First-principles data

Ge$_{3}$SiO$_{8}$ (space group R$\bar{3}$, no. 148) (-2.4% (0001) biaxial strain) was studied in HSE06@PBE, where its calculated E$_{g}$ equals 3.7 eV.
Within HSE06 hybrid DFT, GaAl2N3 (space group P3m1) (P3m1 order with 33% unlike pairs) is found to have a calculated E$_{g}$ of 4.7 eV. In experiments on GaAl2N3 (alloy, P63mc), the band gap is 4.87 eV (film, optical transmittance and reflectance).
CsCu$_{2}$Cl$_{3}$ (space group Cmcm, no. 63) was studied in DFT (PBEsol), where its calculated E$_{g}$ equals 1.9 eV. In experiments on CsCu2Cl3 (Cmcm), the optical gap is 4.33 eV (film, 90 K, optical absorption).
Within DFT (PBE), RbScHf$_{2}$O$_{6}$ (space group Amm2, no. 38) (pressure: 5 GPa) is found to have a calculated E$_{g}$ of 3.4 eV.
zinc blende cadmium sulphide (space group F$\bar{4}$3m, no. 216) (pressure: 1 GPa) was studied in GW (G₀W₀@PBE), where its calculated E$_{g}$ equals 2.0 eV. Experiment gives CdS (sphalerite, F-43m) at ambient pressure a band gap of 2.42 eV (298 K).
Nb$_{3}$MoSi$_{8}$ (space group P2/m, no. 10) was studied in optB86b-vdW, where its calculated E$_{g}$ equals 0.0 eV.
WMo3S4Se4 (space group Pm) (-1% biaxial strain in the (001) plane) was studied in HSE06@PBE, where its calculated E$_{g}$ equals 1.3 eV.
V2O5 (space group Pmmn) was studied in r2SCAN meta-GGA, where its calculated E$_{g}$ equals 1.7 eV. When it is measured, the band gap is 2.2 eV.
GaAlS$_{3}$ (space group C2/m, no. 12) was studied in HSE06@PBE, where its calculated E$_{g}$ equals 2.3 eV.
Within HSEsol, molybdenum(VI) oxide (space group Pm$\bar{3}$m, no. 221) (remark: doubtful: the step to a band edge, which was taken from another method's bands, may not hold here) is found to have a calculated E$_{g}$ of 0.8 eV. As measured, MoO3 (Pnma) has a band gap of 2.9 eV.
Al4TeSeS2 (space group P3m1) was studied in PBE+D3(BJ), where its calculated E$_{g}$ equals 0.5 eV.
Within PBE0+D3(BJ)-ATM, Ga$_{2}$AlAs$_{2}$Sb (space group P3m1, no. 156) (under uniaxial strain of +0.5% in the [11$\bar{2}$0] direction) is found to have a calculated E$_{g}$ of 1.2 eV.
Within HSE06@PBE, BiSbSeTe$_{2}$ (space group Cm, no. 8) (+3% (001) biaxial strain) (remark: doubtful: the gap is so narrow that the bands may be crossed or inverted) is found to have a calculated E$_{g}$ of 0.1 eV.
MgZn4S5 (space group R3m) (-3.6% uniaxial strain along [11-20], other dimensions held) was studied in r2SCAN meta-GGA, where its calculated E$_{g}$ equals 2.8 eV.
Within LDA (VWN), InAlSb2 (space group Cm) (-1% biaxial strain in the (100) plane) is found to have a calculated E$_{g}$ of 0.0 eV.
In2Ga4PAs5 (space group Pm) (+2.4% biaxial strain in the (001) plane, other dimensions held) was studied in LAK, where its calculated E$_{g}$ equals 0.5 eV.